Computed values

HSE gives KScTeSe [R3m] a calculated smallest valence-to-conduction band separation at the same k-point of 2.37 eV and a calculated band gap including spin-orbit coupling of 1.37 eV.
r²SCAN gives pyrite-type platinum dibismuthide [Pa-3] a cell volume per atom of 25.9 Å³ per atom. Experimentally, it has a volume of 25.08 Å³/atom (diffraction).
r²SCAN predicts that AlAuMg [F-43m] has a calculated band gap of 0.00 eV.
r²SCAN+rVV10 predicts that Cd2Ga2Te5 [C2] has a calculated smallest valence-to-conduction band separation at the same k-point of 1.35 eV.
r²SCAN gives the (110) surface of PbB2O4 [Pccn] an E_vac − E_VBM of 5.21 eV.
r²SCAN predicts that Ni5Pt3O12 [R-3] has a cell volume per atom of 10.1 Å³ per atom.
r²SCAN gives CsGaSTe [C2/c] a shear modulus G of 9 GPa and an E-modulus of 24 GPa.
r²SCAN+rVV10 predicts that CdCu2S4Si [Pnma] has a density of 4.30 g/cm3, an energy above the lowest-energy combination of other phases of 31 meV per atom and a cohesive energy per atom of 3.95 eV/atom. In the lab, CdCu2S4Si (low-temperature, orthorhombic, Pmn21) shows a density of 4.2621 g/cm³ (X-ray density).
r²SCAN+rVV10 gives La2S2Te [P-3m1] a magnetic moment of 0.00 Bohr magnetons per atom.
G0W0 with spin-orbit coupling gives BaCdTe2 [I4/mcm] a calculated band gap of 1.88 eV.
r²SCAN gives NaRu5Zn2Al2As [P4/nmm] (remark: the magnetic order is undecided) a maximum local magnetic moment of 0.47 μ_B, a magnetic polarization J of 0.00 T, an absolute value of the spin polarization at E_F of 0.00 % and an energy gain of the FM state over the most stable alternative spin configuration of -2 meV per magnetic atom.
r²SCAN predicts that NaS3SiSr3 [I-43m] has a density of 3.17 g/cm3, an energy above the lowest-energy combination of other phases of 64 meV per atom and a cohesive energy per atom of 4.30 eV/atom.
HSEsol gives (NH4)3NaSn4F12 [P1] a magnetic moment of 0.00 Bohr magnetons per atom.
r²SCAN predicts that Hf10Ga3Sn2C6 [P-6m2] has a bulk modulus of 150 GPa.
GGA-PBEsol gives copper aluminum ditelluride [I-42d] a ΔH_f of -0.29 eV/atom.
a fit to the RPA's screening (on r²SCAN's bands) gives InN5Sc4 [I4/m] a range-separation parameter μ of 1.48 Å⁻¹.